GaAl4P2Sb3 in Cm, Ge substituting for Sb (next to 2 Al and 2 Ga), 1 in 9 | r2SCAN meta-GGA | lattice constant a 7.173 Å | lattice constant b 20.74 Å | lattice constant c 4.094 Å | mean distance from the doped site to its 4 nearest neighbours 2.460 Å | change in volume per atom -1.476 %
GeSc2Te4 in I-4m2 | HSE06 hybrid DFT | lattice constant a 5.890 Å | lattice constant c 11.66 Å | density 5.525 g/cm³ | mean distance to the nearest neighbour 2.895 Å | shortest distance between two atoms 2.869 Å
CsYbCl3 in R-3m, Ba substituting for Cs, 1 in 7 | r2SCAN meta-GGA | lattice constant a 7.615 Å | lattice constant c 9.423 Å | mean distance from the doped site to its 12 nearest neighbours 3.674 Å | change in volume per atom -0.321 %
Ti₂HfNb₂C₅ in R3m, #160, Ta dopant on a Nb site (Ta_Nb) (site 2 of 2), site fraction 1/8 | r2SCAN meta-GGA | lattice constant a 3.155 Å | lattice constant c 38.50 Å | mean distance from the doped site to its 6 nearest neighbours 2.222 Å | change in volume per atom -0.060 %
Ti₂Al₅ in C2/m, #12 | r2SCAN meta-GGA | lattice constant a 12.18 Å | lattice constant b 2.890 Å | lattice constant c 6.995 Å | density 3.357 g/cm³ | mean distance to the nearest neighbour 2.784 Å | β of the conventional cell 112.0 °
CuAlS₂ in P-4m2, #115, Co dopant on a Cu site (Co_Cu), site fraction 1/16 | r2SCAN meta-GGA | lattice constant a 3.706 Å | lattice constant c 5.332 Å | mean distance from the doped site to its 4 nearest neighbours 2.276 Å | change in volume per atom -0.032 %
Ti4GaGeN2 in P-6m2, Sn substituting for Ga, 1 in 4 | r2SCAN meta-GGA | lattice constant a 3.015 Å | lattice constant c 13.18 Å | mean distance from the doped site to its 12 nearest neighbours 2.921 Å | change in volume per atom 1.287 %
ordered Ge₀.₃₇₅Si₀.₆₂₅ in I-42m, #121, Al dopant on a Ge site (Al_Ge) (site 1 of 2), site fraction 1/24 | r2SCAN meta-GGA | lattice constant a 5.522 Å | lattice constant c 11.05 Å | mean distance from the doped site to its 4 nearest neighbours 2.430 Å | change in volume per atom 0.272 %
HfTi₄Mo₃Si₈ in Pmm2, #25, As dopant on a Si site (As_Si) (site 2 of 4), site fraction 1/16 | r2SCAN meta-GGA | lattice constant a 3.193 Å | lattice constant b 7.876 Å | lattice constant c 9.646 Å | mean distance from the doped site to its 12 nearest neighbours 2.849 Å | change in volume per atom 0.981 %
wurtz-stannite Cu₂CdSiS₄ | r2SCAN meta-GGA | lattice constant a 7.611 Å | lattice constant b 6.440 Å | lattice constant c 6.239 Å [expt.: a = 7.609, b = 6.481, c = 6.249 Å (single crystal, 296 K, single-crystal XRD, on the paper's own axes)]
Ti4W4C5 in R3m, Zr substituting for Ti (3-fold site), 1 in 8 | r2SCAN meta-GGA | lattice constant a 6.060 Å | lattice constant c 14.82 Å | mean distance from the doped site to its 3 nearest neighbours 2.235 Å | change in volume per atom 1.528 %
La₂Pt₂Pd₄B in I4/mmm, #139 | r2SCAN meta-GGA | lattice constant a 6.069 Å | lattice constant c 8.578 Å | density 11.61 g/cm³ | mean distance to the nearest neighbour 2.376 Å | mean distance from Pt to its nearest neighbour 2.109 Å